{"formula": "CH5NS2", "sg": "Pc", "case": "at 4 GPa", "xc": "rVV10", "average volume per atom [Å^3/atom]": 10.8}
{"formula": "Ni4Ti3", "sg": "I4/mmm, No. 139", "experiment": "Ni4Ti3 (R-3): volume = 13.03 Å³/atom (293 K, diffraction)", "xc": "PET-OMat-S (machine-learned potential)", "average volume per atom [Å^3/atom]": 13.1}
{"formula": "Ag2P2Se7", "sg": "C2/m, No. 12", "xc": "r²SCAN", "average volume per atom [Å^3/atom]": 26.5}
{"formula": "AlPt2Si", "sg": "P21/m, No. 11", "xc": "PBEsol", "average volume per atom [Å^3/atom]": 15.2}
{"formula": "V3WO8", "sg": "P2/m, No. 10", "xc": "PBEsol", "average volume per atom [Å^3/atom]": 10.1}
{"formula": "Al2HgPo4", "sg": "I-4, No. 82", "case": "(001) plane strained biaxially by +3%", "xc": "PBEsol", "average volume per atom [Å^3/atom]": 35.1}
{"formula": "CoV4Nb", "sg": "F-43m, No. 216", "xc": "PET-OMat-S (machine-learned potential)", "average volume per atom [Å^3/atom]": 14.2}
{"formula": "In2Pd2AgAu", "sg": "P3m1, No. 156", "case": "(0001) plane strained biaxially by +3%", "xc": "r²SCAN", "average volume per atom [Å^3/atom]": 18.2}
{"formula": "Zn2Pb3STe4", "sg": "R3m, No. 160", "case": "pressurized to 3 GPa", "xc": "PBEsol", "average volume per atom [Å^3/atom]": 25.9}
{"formula": "FePtAs6", "sg": "C2/m", "xc": "PBEsol", "average volume per atom [Å^3/atom]": 18.3}
{"formula": "Cu2MnSiS3Se", "sg": "Cm", "case": "at 2.5 GPa", "xc": "HSE06", "average volume per atom [Å^3/atom]": 18.9}
{"formula": "Ti2NbMn3", "sg": "P4/mmm", "case": "-2.25% uniaxial strain along [001]", "xc": "r²SCAN", "average volume per atom [Å^3/atom]": 13.3}
{"formula": "Ga5InN6", "sg": "Pmm2", "xc": "GFN1-xTB (tight binding)", "average volume per atom [Å^3/atom]": 13.5}
{"formula": "ordered In0.6Al0.3Ga0.1P", "sg": "Pm, No. 6", "xc": "HSE06", "average volume per atom [Å^3/atom]": 23.5}
{"formula": "oxygen", "sg": "Cmcm, No. 63", "case": "P-1 before relaxation", "xc": "LDA", "average volume per atom [Å^3/atom]": 10.0}
{"formula": "Ga2Nb4BC", "sg": "P312, No. 149", "xc": "MACE-MPA-0 (machine-learned potential)", "average volume per atom [Å^3/atom]": 15.0}
{"formula": "FeMnSe2F2", "sg": "Pm, No. 6", "xc": "rev-vdW-DF2", "average volume per atom [Å^3/atom]": 16.6}
{"formula": "ordered In0.375Ga0.625Sb0.625As0.375", "sg": "Pmm2, No. 25", "xc": "PET-MAD-S 1.6 (machine-learned potential)", "average volume per atom [Å^3/atom]": 28.7}
{"formula": "L12 Co3V", "experiment": "Co3V (P6/mmm): volume = 11.21 Å³/atom (diffraction)", "xc": "SOGGA", "average volume per atom [Å^3/atom]": 10.3}
{"formula": "MoWO6", "sg": "P4mm", "case": "-1% biaxial strain in the (001) plane", "xc": "PBEsol", "average volume per atom [Å^3/atom]": 13.8}
{"formula": "ordered Mg0.25Zn0.75O", "sg": "Pm, No. 6", "case": "[001] axis strained uniaxially by +1.5%", "xc": "rigid-ion Morse (force field)", "average volume per atom [Å^3/atom]": 11.8}
{"formula": "aluminium chloride", "sg": "C2/c, No. 15", "case": "pressurized to 2 GPa", "experiment": "AlCl3 (C2/m) at ambient pressure: volume = 22.09 Å³/atom (diffraction)", "xc": "MACE-MPA-0+D3(BJ) (machine-learned potential)", "average volume per atom [Å^3/atom]": 23.6}
{"formula": "Ti3Ta5", "sg": "P4/mmm, No. 123", "xc": "r²SCAN", "average volume per atom [Å^3/atom]": 17.7}
{"formula": "bismuth diselenide", "sg": "Ibam, No. 72", "xc": "SevenNet-l3i5 (machine-learned potential)", "remark": "doubtful", "average volume per atom [Å^3/atom]": 28.1}